crystal  symmetry  system  experimental value  functional  remark  theoretical band gap Eg [eV]
Zn2SeS  P3m1, #156  (11-20) facet, 7.8 Å thin film  -  PBE0+D3(BJ)-ATM  -  4.15
Ga3NAs2  P3m1, #156  (11-20) facet, 5.6 Å thin film  -  MS2  -  0.78
BiSbSe2Te  R3m, #160  2D sheet, 2-layer stack  bulk BiSbSe2Te (tetradymite solid solution, R-3m): band gap = 0.3 eV (77 K, scanning tunneling spectroscopy)  rVV10  -  0.48
TiTa2NbO8  Imm2, #44  -  -  HSE03  -  0.00
LiRhAl2  Fm-3m, #225  (110) facet, 10.6 Å thin film  -  DFT-PBE  -  0.00
B2AsSb  R3m, #160  -  -  DFT-HSE06  -  1.29
GeSi2N4  R3m, #160  -  -  DFT (LDA)  -  2.56
SnSi2GeO8  Pmmm, #47  -  -  DFT-PBE  -  1.80
BaTeS2  P-421m, #113  (100) facet, 3.6 Å thin film  -  HSE06@PBE  -  1.78
AlP  -  (110) film, about 8 Å thick, with As for the outermost P  -  DFT-HSE06  -  1.89
InN  F-43m  (110) surface, 8.9 Å film  bulk InN (zincblende, F-43m): band gap = 0.61 eV (direct)  HSEsol  -  1.08
Ge2SSe  P21/m  sheet, 3 layers  bulk Ge2SSe (alloy, Pnma): band gap = 1.28 eV (optical absorption)  GLLB-SC  -  1.85
WSSe  Cm, #8  2D sheet, 2-layer stack  WSSe (P3m1): optical gap = 1.9 eV (film, 1 layer, 0 K, photoluminescence)  HSE06@PBE  -  1.60
Co3Cu  Pm-3m, #221  (111) facet, 8.2 Å thin film  -  PW91  -  0.00
CsYHgS3  Cmcm, #63  -  -  DFT-r2SCAN  -  2.44
K2NaAlAs2  Ibam, #72  -  -  HSE06@PBE  -  1.68
SiGe  Cm, #8  -  Si0.5Ge0.5 (alloy, amorphous): optical gap = 1.43 eV (film, hydrogenated a-Si,Ge:H, about 50 at.% Ge, magnetron sputtered, Tauc plot)  HSEsol  -  1.06
PtS (platinous sulfide)  P42/mmc, #131  -  optical gap = 0.8 eV (tetragonal, B17, polycrystal)  GLLB-SC  -  1.15
Cs2TeCl6 (cesium hexachlorotellurate(IV))  Fm-3m, #225  -  optical gap = 2.51 eV (powder, optical absorption edge)  HSE06@PBE  -  3.16
CuPt-ordered InGaSb2  R3m  (11-20) surface, 6.7 Å film  bulk Ga0.5In0.5Sb (alloy, F-43m): band gap = 0.43 eV  DFT-PBE  doubtful: the gap is so narrow that the bands may be crossed or inverted  0.02
rock-salt magnesium selenide  -  (001) facet, 16.3 Å thin film  bulk MgSe (zincblende, F-43m): band gap = 4.0 eV  revPBE  -  1.96
Mg3SiGe2N3P3  P31m, #157  -  -  HSE06@PBE  -  2.31
BaSr2Hg3  P-3m1, #164  -  -  revPBE  -  0.00
MoWCr2Si8  P-1  -  -  r²SCAN+rVV10  -  0.00